formula & symmetry & case & theory & result & expt. \\
\hline
rubidium zinc tin telluride Rb2ZnSnTe4 & I-42m & - & DFT-HSE06 & calculated E_g^dir 1.80 eV; calculated band gap including spin-orbit coupling 1.19 eV & - \\
NdCo3Si2 & P6/mmm & - & DFT-r2SCAN & B_0 173 GPa & - \\
calcium gold antimonide CaAuSb & P6_3mc & compare: elements & DFT-PBEsol & volume V from the PBE functional revised for solids (PBEsol) 23.71 Å³/atom; formation energy calculated with the PBEsol functional -0.840 eV/atom & CaAuSb (P63/mmc): volume 23.85 Å³/atom (diffraction) \\
GaAs3O9 & P21/c & (011) surface & DFT-r2SCAN & ionization energy 8.66 eV & - \\